Calculated properties

SCAN predicts that zinc bromide (ZnBr₂) (space group I4₁/acd) has a formation energy from the elements of -1.0 eV atom⁻¹. In the lab, ZnBr2 (I41/acd) shows a formation enthalpy of -328.7 kJ/mol (298 K).
BLYP predicts that β-Na2S2 (space group P63/mmc) has a formation energy from the elements of -0.9 eV atom⁻¹. As measured, it has a formation enthalpy of -398 kJ/mol (powder, 298.15 K, experimental value quoted from the National Bureau of Standards tables).
r2SCAN predicts that half-Heusler TiNiSn (space group F-43m) has a calculated band gap Eg of 0.6 eV.
PBEsol gives Sr (space group Fm-3m) a cell parameter a of 5.920 angstrom. Experiment gives it a = 6.087 Å (cubic).